Within DFT-PBEsol, a two-dimensional crystal of SbVSe4 (uniaxial strain εyy = +1.6%, y in-plane and ⊥ shortest lattice vector) is found to have a net magnetic moment of 0.05 μB/atom.

Within DFT-PBEsol, PbZrBa2O6 (P4/mmm) is found to have a lowest optical phonon at the zone centre (negative if imaginary) of 68.47 cm⁻¹.

Within DFT-PBE, AlCuCoRh (F-43m) is found to have a density of states within about 0.2 eV of the Fermi level of 1.054 states/eV per atom, a mean Fermi velocity of 2.401 10⁵ m/s, a spin polarisation near the Fermi level of -76.83 % and a largest spin moment on one atom of 0.997 μB.

ordered Zr5Al0.5Ga0.5Sn3 (P-31m) was studied in DFT (r2SCAN), where its density of states within about 0.4 eV of the Fermi level equals 0.571 states/eV per atom.

FeCo2Pd (Pmm2) was studied in EAM (force field), where its lowest optical phonon at the zone centre (negative if imaginary) equals 102.1 cm⁻¹.

Within DFT-PBE, ZrMg7 (Fm-3m) is found to have a formation energy of 0.05 eV/atom.

Within WC, Fe (Im-3m) (+1.6% biaxial strain in the (001) plane) is found to have a density of states within about 0.2 eV of the Fermi level of 0.936 states/eV per atom, a mean Fermi velocity of 4.317 10⁵ m/s, a spin polarisation near the Fermi level of 40.15 % and a largest spin moment on one atom of 2.055 μB. Experimentally, unstrained Fe (Im-3m) has an ordered moment of 2.2 μB (for Fe, polarized neutron diffraction).

PbSiGe2 (P3m1) was studied in PET-OMat-S (machine-learned potential), where its shear modulus (Hill average) equals 22.18 GPa, its Young's modulus (Hill average) equals 57.44 GPa, its elastic constant C11 equals 75.49 GPa, its elastic constant C12 equals 32.40 GPa, its elastic constant C13 equals 28.92 GPa and its elastic constant C33 equals 88.75 GPa.

Within DFT-PBE, Ni3CdGe4O8 (Pm) (remark: not the ground state) is found to have a density of 5.134 g/cm³, a mean distance to the nearest neighbour of 1.922 Å, a lattice constant a of 8.512 Å, a lattice constant b of 3.113 Å, a lattice constant c of 8.667 Å and a β of the conventional cell of 95.21 °.

Within DFT-PBEsol, Co4MoTi (Pmma) is found to have a net magnetic moment of 0.24 μB/atom.

Within DFT-PBE, cubic perovskite ZrCaO3 (remark: doubtful) is found to have a formation energy of -3.12 eV/atom. As measured, ZrCaO3 (Pnma) has a formation enthalpy of -1767 kJ/mol (298 K, Kubaschewski's thermochemical tables).

Within DFT-PBEsol, W3VGe2Si6 (Cm) (ε_biax = -1% in the (100) plane) is found to have a density of states within about 0.4 eV of the Fermi level of 0.259 states/eV per atom, an energy relative to the unstrained cell of 4.184 meV/atom and a mean in-plane stress, positive in tension of -4.912 GPa.

BiInSe2Te (R3m) was studied in PET-MAD-S 1.6+D3(BJ) (machine-learned potential), where its volume equals 28.9 Å³/atom.

GdSO4Cl (P21/c) was studied in PBE+U, where its calculated gap between filled and empty bands at the mesh's k-points, which can be wider than the band gap (0 if under 0.1 eV) equals 4.47 eV.

ScAuCs2Cl6 (P-3m1) was studied in PBE+U, where its volume equals 31.7 Å³/atom.

Within DFT (r2SCAN), Bi2Na (Fd-3m) is found to have a density of 7.107 g/cm³, a mean distance to the nearest neighbour of 3.506 Å, a lattice constant a of 9.376 Å and a mean distance from the Na site to its 16 nearest neighbours of 3.930 Å.

Within HSE06@PBE, HfAl2BaO6 (P4/mmm) is found to have a calculated band gap of 3.85 eV.

Within PET-OMAD-S (machine-learned potential), Ag9InSbBi (P3m1) is found to have an elastic constant C44 of 19.59 GPa.

Nb3Ag2S6Te (Amm2) (ε_biax = +1.5% in the (001) plane) was studied in DFT (r2SCAN), where its longest distance from Ag to its first shell of neighbours equals 2.609 Å and its strain normal to the (001) plane equals -0.848 %.

beta-Sn3N4 (initial structure: P63) was studied in DFT-PBE, where its energy relative to the P63/m structure equals 0.00 meV/atom.

Within PBE+U, La2TiBiO6 (R3) (at 4 GPa) is found to have a net magnetic moment of 0.10 μB/atom.

ordered In0.5Ga0.5Te (I222) (ε_biax = +1% in the (010) plane) was studied in MACE-MPA-0 (machine-learned potential), where its volume equals 31.6 Å³/atom.

Within DFT (LDA), AlGaO3 (Cm) is found to have a hole mass (harmonic mean over directions) of 3.720 m_e.

Within SevenNet-0+D3(BJ) (machine-learned potential), stannite HgCu2GeS4 is found to have a volume of 19.7 Å³/atom. When it is measured, the volume is 19.84 Å³/atom (diffraction).

ordered InSb0.4As0.6 (C2) was studied in PET-OMat-S+D3(BJ) (machine-learned potential), where its bulk modulus equals 49 GPa.

ReMoSe4 (P-6m2) was studied in optB88-vdW, where its density of states within about 0.2 eV of the Fermi level equals 0.589 states/eV per atom.

Within DFT-PBEsol, PdPtFeMn (Cmmm) (ε_biax = -1% in the (001) plane) is found to have a lattice constant a of 7.573 Å, a lattice constant b of 10.47 Å, a lattice constant c of 2.744 Å, a density of 12.59 g/cm³, a mean distance to the nearest neighbour of 2.579 Å and a shortest distance from Mn to its first shell of neighbours of 2.618 Å.

In3SbS2Se4 (Cm) (+1% uniaxial strain along [100]) was studied in PBE+D3(BJ), where its hole mass (harmonic mean over directions) equals 0.583 m_e, its energy relative to the unstrained cell equals 0.391 meV/atom and its uniaxial stress, positive in tension equals 0.517 GPa.

BaTiPCl (R3m) was studied in PW91, where its formation energy equals -1.29 eV/atom.

Within revPBE+D3(BJ), MgGeO2 (P4mm) is found to have a hole mass (harmonic mean over directions) of 1.202 m_e.

HfSi (Fm-3m) was studied in DFT-PBEsol, where its density equals 9.227 g/cm³, its mean distance to the nearest neighbour equals 2.649 Å, its lattice constant a equals 5.298 Å and its mean distance from the Si site to its 6 nearest neighbours equals 2.649 Å. In experiments on HfSi (FeB type, Pnma), the density is 10.27 g/cm³.

rock-salt LiCl (Fm-3m) was studied in DFT-PBE, where its volume equals 17.0 Å³/atom. Measurements on it find a volume of 17.00 Å³/atom (diffraction).